Computed values

Calculations on YAl₅N₆ (No. 164) (at p = 8 GPa) with SCAN yield a calculated smallest direct gap of 1.488 eV.
Calculations on GaAl₃AsSb₃ (No. 160) with GGA-PBE (remark: doubtful: the gap is so narrow that the bands may be crossed or inverted) yield a calculated smallest direct gap of 0.096 eV.
With HSE03, we obtain for HfGeO₄ (No. 115) a calculated smallest direct gap of 2.340 eV.
With optB88-vdW, we obtain for Y₃GeF₅ (No. 189) a calculated smallest direct gap of 0.541 eV.
With GLLB-SC, we obtain for a freestanding sheet of Hf₃S₄Se₂ (biaxial strain ε∥ = -0.75%) a calculated smallest direct gap of 1.960 eV.
Calculations on NaYbS₂ (No. 166) (-1% [0001] uniaxial strain) with LAK (remark: 4f levels left out) yield a calculated smallest direct gap of 3.973 eV.
With GGA-PBE, we obtain for a sheet of HfNI a calculated smallest direct gap of 2.161 eV.
With PBE+D3(BJ), we obtain for Ga₃AlN₄ (No. 156) ((101̄0)-plane biaxial strain: +2.4%) a calculated smallest direct gap of 2.016 eV. In experiments on Ga3AlN4 (alloy, P63mc), the band gap is 3.95 eV (film, 106 nm, 300 K, spectroscopic ellipsometry).
With HSE06, we obtain for Pb₃Ti₂SnO₉ (No. 99) ((001)-plane biaxial strain: -0.8%) a calculated smallest direct gap of 3.657 eV.
Calculations on Zn₂PBr (No. 156) with r²SCAN+D3(BJ) yield a calculated smallest direct gap of 0.240 eV.
With HSE06@PBE, we obtain for BiGaO₃ (No. 12) (+0.8% [001] uniaxial strain) a calculated smallest direct gap of 2.829 eV.
With LDA, we obtain for AuGaCl₄ (No. 12) a calculated smallest direct gap of 1.093 eV.
With GGA-PBE, we obtain for a freestanding sheet of TiMo₃S₆Se₂ (biaxial strain ε∥ = +1%) (remark: doubtful: the gap is so narrow that the bands may be crossed or inverted) a calculated smallest direct gap of 0.153 eV.
With HSE06@PBE, we obtain for AlBNP (No. 187) a calculated smallest direct gap of 1.587 eV.
Calculations on GaAlN₂ (No. 156) with HSE03 yield a calculated smallest direct gap of 3.868 eV.
With revPBE, we obtain for CaF₂ (No. 26) (+2.25% shear deformation between [100] and [010]) a calculated smallest direct gap of 6.678 eV. As measured, unstrained CaF2 (Fm-3m) has a smallest direct gap of 12.1 eV (far-UV reflectance).
Calculations on rocksalt BaSe (No. 225) (uniaxial ε_[111] = +3.6%, ε⊥ = 0) with PBE0 yield a calculated smallest direct gap of 3.826 eV. In the lab, unstrained BaSe (NaCl structure, Fm-3m) shows a smallest direct gap of 3.66 eV (2 K, at X).
Calculations on CdZnTe₂ (No. 156) ((0001)-plane biaxial strain: -3%) with LDA yield a calculated smallest direct gap of 0.724 eV.
With PBE+D3(BJ), we obtain for AlAs (+2.4% [001] uniaxial strain) a calculated smallest direct gap of 1.914 eV. As measured, unstrained AlAs (cubic, F-43m) has a smallest direct gap of 2.95 eV.
With rev-vdW-DF2, we obtain for Mo4S5SeTe2 (Cm) (+1.5% biaxial strain in the (100) plane, other dimensions held) a calculated smallest direct gap of 0.564 eV.
With LDA, we obtain for RbCl (Fm-3m) (on the lattice of KCl) a calculated smallest direct gap of 5.063 eV. Experiment gives unstrained RbCl (rocksalt, Fm-3m) a band gap of 8.2 eV (80 K, direct, Γ15(3/2)-Γ1 interband threshold, optical absorption).
With HSE06, we obtain for MgO (-1.5% [110] uniaxial strain) a calculated smallest direct gap of 6.252 eV. In the lab, unstrained MgO (NaCl type, Fm-3m) shows a band gap of 8.0 eV.
With HSE06@PBE, we obtain for zincblende ZnS (+1% [110] uniaxial strain) a calculated smallest direct gap of 3.104 eV. Experimentally, unstrained ZnS (zinc-blende, F-43m) has a band gap of 3.67 eV (298 K, direct, optical absorption).
Calculations on ZrHfO4 (I-4m2) (on the lattice of ZrTiO4) with PBE0 yield a calculated smallest direct gap of 6.922 eV.